DFT-LDA run on VSnS₄ (Pmn2₁) finished: calculated bandgap = 0.00 eV
HSE run on orthorhombic AgInS₂ finished: calculated bandgap = 1.70 eV [observed: band gap 1.98 eV (300 K, polarized electroreflectance)]